DFT results

Q: What does PET-OMat-S+D3(BJ) (machine-learned potential) give for rhombohedral InSbSeTe₂ in R3m?
A: The mean atomic volume is 28.8 Å³ per atom.

Q: What does PET-OMat-S (machine-learned potential) give for a free-standing 2D crystal of Mo₄S₃O₅ (remark: without LO-TO splitting)?
A: The highest-frequency Γ mode without LO–TO splitting is 621 cm^-1.

Task: estimate the GGA-PBE result for kagome LuMn₆Sn₆ in P6/mmm (AFM, alternating (101̄1) planes).
Answer: density of states N(E) averaged over approximately EF ± 0.4 eV 0.873 states/eV per atom, largest local spin magnetic moment μ_spin 3.020 Bohr magnetons and energy relative to the FM-initialized state 112.6 meV per Mn atom
In the lab, LuMn6Sn6 (P6/mmm) shows an ordered moment of 2.15 μB (for Mn, 2 K, neutron diffraction).

Q: What does MACE-MPA-0 (machine-learned potential) give for tetragonal Mn₄Co₄CN in P4/mmm?
A: The mean atomic volume is 10.5 Å³ per atom.

Task: estimate the MACE-MPA-0 (machine-learned potential) result for tetragonal HfZrO₄ (HZO) in P4̄m2.
Answer: mean atomic volume 11.5 Å³ per atom

Task: estimate the GGA-PBEsol result for Ga2PC2 in I4/mmm (on the lattice of Ga2BC2).
Answer: density of states N(E) averaged over approximately EF ± 0.2 eV 0.264 states/eV per atom

Q: What does HSE03 give for WO3 in P4/nmm?
A: The calculated Eg is 1.41 eV.
When WO3 (P21/c) is measured, the band gap is 2.8 eV (n-type).

Task: estimate the Tersoff (force field) result for zinc-blende gallium nitride in F4̄3m (biaxially strained by -1.2% in the (110) plane) (remark: without LO-TO splitting).
Answer: highest-frequency Γ mode without LO–TO splitting 808 cm^-1
Experiment gives unstrained GaN (F-43m) a highest zone-centre phonon of 552 cm⁻¹.

Q: What does GGA-PBEsol give for rock-salt zinc sulfide?
A: The relative energy vs. the sphalerite-type polymorph is 271.4 meV per atom.

Task: estimate the GGA-PBE result for monoclinic CdSnO₃ (cadmium metastannate) in Cm (remark: doubtful).
Answer: harmonic average of the effective mass of holes over crystal directions 0.360 mₑ

Q: What does GGA-PBE give for Hf2S in P63/mmc (-0.5% biaxial strain in the (11-20) plane)?
A: The mean atomic volume is 19.5 Å³ per atom.

Task: estimate the WC result for hexagonal Pd₂Ge in P6₃/mmc (P = 4.5 GPa).
Answer: density of states N(E) averaged over approximately EF ± 0.2 eV 0.527 states/eV per atom

Q: What does r²SCAN+rVV10 give for CdSn5O6 in Cm?
A: The mean atomic volume is 16.9 Å³ per atom.

Task: estimate the rSCAN result for high tridymite (silica) (P = 4 GPa).
Answer: mean atomic volume 16.4 Å³ per atom
In the lab, SiO2 (P63/mmc) at ambient pressure shows a volume of 15.23 Å³/atom (diffraction).

Q: What does r2SCAN meta-GGA give for Ca2TiSnO6 in P4/mmm (remark: doubtful: it includes the strain energy of another functional's geometry)?
A: The formation energy is -2.89 eV/atom.

Q: What does DFT-LDA give for hcp rhodium in P6₃/mmc?
A: The density of states N(E) averaged over approximately EF ± 0.2 eV is 1.714 states/eV per atom.